Computed values

Calculations on HfW2VSi4 (space group No. 6) with DFT (r2SCAN) yield a crystallographic density D_x of 10.06 g/cc, a nearest-neighbor distance averaged over all atoms of 2.490 Å, a lattice parameter along the a axis of 5.994 Å, a lattice constant b of 4.036 Å, a lattice parameter c of 9.684 Å and a lattice parameter β (conventional cell) of 90.14 °.
With r2SCAN+rVV10, we obtain for L12 PdFe3 (space group Pm-3m) (no spin) a DOS near E_F (about ±0.4 eV) of 1.827 states/eV per atom.
Calculations on ordered BiSbS1.5Te1.5 (space group No. 160) (+3% biaxial strain in the (001) plane) with r2SCAN+D3(BJ) yield a calculated lowest direct band-gap energy E_dir of 0.386 eV.
Calculations on TaMo5N6 (space group No. 187) with PET-OMat-S (machine-learned potential) yield a G_H of 148.4 GPa, an E_VRH of 389.8 GPa, an elastic stiffness coefficient c11 of 553.6 GPa, an elastic stiffness coefficient c12 of 202.6 GPa, an elastic stiffness coefficient c13 of 252.1 GPa and an elastic stiffness coefficient c33 of 622.3 GPa.
Calculations on LiPt (space group No. 198) with DFT (PBEsol) yield an E_f of -0.3 eV atom⁻¹.
Calculations on ordered Al0.75Ga0.25N (space group No. 221) (+2.25% biaxial strain in the (001) plane, other dimensions held) with DFT (PBEsol) (remark: without LO-TO splitting) yield a maximum zone-center phonon frequency (no LO-TO splitting) of 659 cm-1.
With DFT (PBE), we obtain for LiBiS2 (space group No. 123) (+2.25% biaxial strain in the (001) plane) an ε_⊥ (normal to the (001) plane) of -0.534 %.
With DFT (r2SCAN), we obtain for In3Bi (space group Fm-3m) (remark: doubtful) an average Fermi velocity of 9.714 10⁵ m/s.
Calculations on GaB4P5 (space group No. 8) (+2.4% shear strain between [001] and [010]) with GFN1-xTB (tight binding) yield a reciprocal of the direction-averaged inverse hole effective mass of 0.247 m0, a strain energy per atom of 1.989 meV per atom and a shear stress σ_s of 1.917 GPa.
Calculations on CdPbSeTe (space group Pmm2) (on the lattice of CdHgSeTe) with PET-OMat-S+D3(BJ) (machine-learned potential) yield a lowest zone-center optical phonon frequency (negative if imaginary) of -47.99 cm-1.
With DFT (PBEsol), we obtain for In2SiGeO7 (space group No. 8) an atomic volume of 12 Å³ per atom.
With DFT (PBEsol), we obtain for CsLaO2 (space group No. 194) (on the lattice of CsInO2) a reciprocal of the direction-averaged inverse hole effective mass of 1.463 m0.
With rev-vdW-DF2, we obtain for BP (space group No. 187) (+1% biaxial strain in the (0001) plane) an ε_⊥ (normal to the (0001) plane) of 0.076 %.
With DFT (r2SCAN), we obtain for FeS (space group No. 216) a DOS near E_F (about ±0.2 eV) of 0.730 states/eV per atom, an average Fermi velocity of 4.665 10⁵ m/s, a spin polarisation of the electronic states near the Fermi level of 24.25 % and a maximum site-projected spin moment of 1.002 Bohr magnetons. In the lab, FeS (hexagonal) shows an ordered moment of 4 μB (for Fe, neutron diffraction).
Calculations on PbCaZr2O6 (space group No. 160) with DFT (PBEsol) yield a reciprocal of the direction-averaged inverse hole effective mass of 1.605 m0.
With DFT (PBEsol), we obtain for MgBe2As2 (space group No. 164) (remark: without LO-TO splitting) a maximum zone-center phonon frequency (no LO-TO splitting) of 480 cm-1.
With DFT (PBEsol), we obtain for a sheet of In2GaSe4 (+1.5% biaxial strain in its plane) (remark: doubtful) a vacuum work function of 4.2 eV.
Calculations on TaMoPt2Se8 (space group No. 187) (+1.6% uniaxial strain along [1-100]) with DFT (LDA) yield a calculated bandgap energy of 0.0 eV.
With DFT (r2SCAN), we obtain for Sc4O3S3 (space group No. 10) an atomic volume of 16 Å³ per atom.
With HSE06@PBE, we obtain for wurtzite GaP (space group No. 186) (+4.5% biaxial strain in the (11-20) plane) a calculated bandgap energy of 1.7 eV. Measurements on GaP (P63mc) find a band gap of 2.19 eV (nanostructure, film, 10 K, photoluminescence excitation).
With DFT (r2SCAN), we obtain for SrVF5 (space group No. 15) a maximum site-projected spin moment of 1.860 Bohr magnetons.
With DFT (PBEsol), we obtain for TiTa4NbC6 (space group No. 156) an atomic volume of 11 Å³ per atom.
With DFT (PBEsol), we obtain for Pb2GaSbO6 (space group No. 123) (+2.25% uniaxial strain along [110], other dimensions held) a nearest-neighbor distance averaged over all atoms of 2.123 Å, a minimum first-shell coordination distance d_min of Ga of 2.000 Å and a d_max from Ga to its first coordination shell of 2.035 Å.
With DFT (PBEsol), we obtain for Y2Sc3N5 (space group R-3m) an E_f of -2.0 eV atom⁻¹.
With DFT (PBEsol), we obtain for Fe3Pb (space group No. 225) (remark: without LO-TO splitting) a maximum zone-center phonon frequency (no LO-TO splitting) of 225 cm-1.
With GFN1-xTB (tight binding), we obtain for a sheet of WMoSe4 (+1.5% uniaxial strain in its plane, at right angles to a shortest lattice vector) (remark: without LO-TO splitting) a maximum zone-center phonon frequency (no LO-TO splitting) of 306 cm-1.
With DFT (PBE), we obtain for NaAlMo2O8 (space group P2) (on the lattice of AgAlMo2O8) a lowest zone-center optical phonon frequency (negative if imaginary) of -47.33 cm-1 and an average electronic part of the relative permittivity of 5.024.
With DFT (PBEsol), we obtain for LaPdCdCu (space group F-43m) a crystallographic density D_x of 8.690 g/cc, a nearest-neighbor distance averaged over all atoms of 2.968 Å, a lattice parameter along the a axis of 6.854 Å and a mean La-site bond distance (CN = 8) of 2.968 Å.
With DFT (PBEsol), we obtain for LaFeO3 (space group No. 221) a crystallographic density D_x of 7.304 g/cc, a nearest-neighbor distance averaged over all atoms of 2.061 Å, a lattice parameter along the a axis of 3.807 Å and a mean Fe-site bond distance (CN = 6) of 1.904 Å. In the lab, LaFeO3 (perovskite, Pnma) shows a density of 6.631 g/cm³ (from unit-cell volume).
Calculations on GeSiCSn (space group Cm) (+1% uniaxial strain along [001]) with DFT (PBE) yield a lattice parameter along the a axis of 13.55 Å, a lattice constant b of 3.148 Å, a lattice parameter c of 7.310 Å, a crystallographic density D_x of 5.072 g/cc, a nearest-neighbor distance averaged over all atoms of 2.108 Å and a minimum first-shell coordination distance d_min of Si of 1.813 Å.
With GFN1-xTB (tight binding), we obtain for GaAl2As3 (space group No. 156) an atomic volume of 22 Å³ per atom.
Calculations on orthorhombic PbCl2 (+2.25% biaxial strain in the (010) plane, other dimensions held) with DFT (r2SCAN) yield a reciprocal of the direction-averaged inverse hole effective mass of 8.421 m0.